MnNaCs2H6 (space group P-3m1) (+1.5% biaxial strain in the (0001) plane) was studied in AM05, where its net magnetization equals 0.20 Bohr magnetons per atom.
MnRhCoGe (space group F-43m) (-1% uniaxial strain along [111]) was studied in HSE06 hybrid DFT, where its net magnetization equals 1.29 Bohr magnetons per atom. When MnRhCoGe (LiMgPdSn-type (Y-type) cubic Heusler, F-43m) is measured, the saturation moment per atom is 1.225 μB (5 K, vibrating sample magnetometry up to 50 kOe).
Within HISS, MgCoRuZr (space group F-43m) (on the lattice of ZrRuCoAl) (remark: doubtful: the cells may be in different spin or electronic states, so their differences needn't come from the stated change) is found to have a net magnetization of 0.22 Bohr magnetons per atom.
TiNbMo2O6 (space group R3) was studied in r2SCAN meta-GGA (remark: doubtful), where its net magnetization equals 0.30 Bohr magnetons per atom.
CrMn2Pd (space group Fm-3m) was studied in LDA (VWN) (remark: doubtful), where its net magnetization equals 1.11 Bohr magnetons per atom.
Within HSE06 hybrid DFT, NiTmGe (space group P63/mmc) is found to have a net magnetization of 0.66 Bohr magnetons per atom.
Within PBEsol+SOC, CoLaGe (space group P4/nmm) is found to have a net magnetization of 0.13 Bohr magnetons per atom.
Within DFT (PBEsol), VFeCoGa (space group F-43m) (+1.6% uniaxial strain along [001]) is found to have a net magnetization of 0.24 Bohr magnetons per atom.
double perovskite NbCrSr2O6 (spins ferromagnetic) was studied in r2SCAN meta-GGA, where its net magnetization equals 0.30 Bohr magnetons per atom.
Within r2SCAN meta-GGA, AgCuPt2Mn4 (space group C222) (+1% biaxial strain in the (001) plane) is found to have a net magnetization of 0.00 Bohr magnetons per atom.
Within PBEsol+SOC, potassium ferrate(V) (space group I4/mmm) is found to have a net magnetization of 0.62 Bohr magnetons per atom.
Within rev-vdW-DF2, NiMn2O8 (space group P-3) (spins parallel) is found to have a net magnetization of 0.18 Bohr magnetons per atom.
Within r2SCAN meta-GGA, CrMnPt6 (space group P4/mmm) (+2% biaxial strain in the (110) plane, other dimensions held) is found to have a net magnetization of 0.96 Bohr magnetons per atom.
Within PBEsol+SOC, Co3Ni (space group P-6m2) (+1% biaxial strain in the (0001) plane, other dimensions held) is found to have a net magnetization of 1.39 Bohr magnetons per atom.
RhCoAgF6 (space group P312) was studied in rSCAN, where its net magnetization equals 0.33 Bohr magnetons per atom.
ReMoTe4 (space group P-6m2) was studied in vdW-DF-cx, where its net magnetization equals 0.07 Bohr magnetons per atom.